r2SCAN gives chalcopyrite CuInSe₂ (I4̄2d, No. 122) (+2.4% biaxial strain in the (110) plane, other dimensions held) (remark: without LO-TO splitting) a highest zone-center phonon of 196 cm⁻¹. Experiment gives unstrained CuInSe2 (I-42d) a highest zone-centre phonon of 212 cm⁻¹ (unpolarised far-infrared reflectivity).
r2SCAN gives SnTaV (Imma, No. 74) (on the lattice of TaVGa) (remark: without LO-TO splitting) a highest zone-center phonon of 495 cm⁻¹.
PBEsol gives HfMgNiZn (F4̄3m, No. 216) (remark: without LO-TO splitting) a highest zone-center phonon of 284 cm⁻¹.
PBEsol predicts that HgSe₂Sn (P4/mmm, No. 123) (remark: without LO-TO splitting) has a highest zone-center phonon of 132 cm⁻¹.
PET-OMat-S (machine-learned potential) predicts that LaPPd (P6₃/mmc, No. 194) (remark: without LO-TO splitting) has a highest zone-center phonon of 261 cm⁻¹.
SevenNet-l3i5 (machine-learned potential) gives YCo (Cmcm) (on the lattice of YGe) (remark: without LO-TO splitting) a highest zone-center phonon of 196 cm⁻¹.
PBEsol predicts that Ba₂InMg₃ (R3̄m, No. 166) (remark: without LO-TO splitting) has a highest zone-center phonon of 228 cm⁻¹.
PBEsol gives ilmenite-type MgGeO3 (R-3) (+0.5% uniaxial strain along [0001]) (remark: without LO-TO splitting) a highest zone-center phonon of 683 cm⁻¹. When unstrained MgGeO3 (R-3) is measured, the highest zone-centre phonon is 719 cm⁻¹ (powder, 293 K, Raman spectroscopy).
MACE-MPA-0 (machine-learned potential) predicts that Sb3AlNAs3 (Cm) (on the lattice of In3AlNAs3) (remark: without LO-TO splitting) has a highest zone-center phonon of 656 cm⁻¹.
LDA gives ZrGe (Cmcm) (+1.5% biaxial strain in the (001) plane) (remark: without LO-TO splitting) a highest zone-center phonon of 252 cm⁻¹.
PBEsol predicts that KGdTe2 (R-3m) (+1.6% uniaxial strain along [0001]) (remark: without LO-TO splitting) has a highest zone-center phonon of 146 cm⁻¹.
r2SCAN gives alpha-GeTe (R3m, No. 160) (at 1 GPa) (remark: without LO-TO splitting) a highest zone-center phonon of 151 cm⁻¹. As measured, GeTe (rhombohedral, R3m) at ambient pressure has a highest zone-centre phonon of 122 cm⁻¹ (A1 mode, Raman).